Ge2 Ir1 La1 Sn1 (space group I4mm, no. 107) was studied in PBEsol, where its lowest optical phonon at the zone centre (negative if imaginary) equals 72.80 cm⁻¹.
Within LC-ωPBE, Hf2 N2 Se1 (space group Immm, no. 71) (lattice parameters set to Hf2N2S values) is found to have a computed smallest direct gap of 8.080 eV.
Bi1 Ga2 O8 P1 (space group Cmmm, no. 65) was studied in r2SCAN (remark: without LO-TO splitting), where its highest zone-center phonon equals 812 cm⁻¹.
HfZr2TiN2 (space group Pm) was studied in SevenNet-l3i5 (machine-learned potential) (remark: without LO-TO splitting), where its highest zone-center phonon equals 489 cm⁻¹.
Within PBEsol, kotulskite (palladium monotelluride) (space group P6_3/mmc, no. 194) (under uniaxial strain of +2.4% in the [1-100] direction) is found to have a volume of 21 Å³ per atom. Experiment gives unstrained PdTe (P63/mmc) a volume of 21.17 Å³/atom (diffraction).
Ga5 In1 Se3 Te3 (space group Cm, no. 8) (under uniaxial strain of +1% in the [010] direction) was studied in r2SCAN+D3(BJ), where its energy relative to the unstrained cell equals 0.616 meV/atom and its uniaxial stress, positive in tension equals 0.677 GPa.
Ca1 O6 Pd1 Sb2 (space group R3, no. 146) was studied in WC, where its electron effective mass equals 1.02 electron masses.
Within PBEsol, Ag2P2O7 (space group C2/m) is found to have an elastic Debye temperature of 363.9 K.
Ba2 Br2 Hg1 O2 (space group C2/m, no. 12) (under uniaxial strain of -1.2% in the [001] direction) was studied in r2SCAN, where its volume equals 26 Å³ per atom.
Ag1 Pt3 Ru2 (space group P4/mmm, no. 123) (lattice parameters set to Ru2Ni3Ag values) was studied in MACE-MPA-0 (machine-learned potential) (remark: without LO-TO splitting), where its highest zone-center phonon equals 287 cm⁻¹.
Ga1 Ni1 Sc1 (space group P6_3/mmc, no. 194) was studied in PBEsol, where its lowest optical phonon at the zone centre (negative if imaginary) equals 88.78 cm⁻¹.
Within PBEsol, NiCu2Al (space group I4/mmm) is found to have a volume of 12 Å³ per atom.